DFT results

Q: What does GGA-PBE give for L12 TaCo3 (space group Pm-3m)?
A: The volume per atom is 12 A^3/atom.
As measured, it has a volume of 12.36 Å³/atom (diffraction).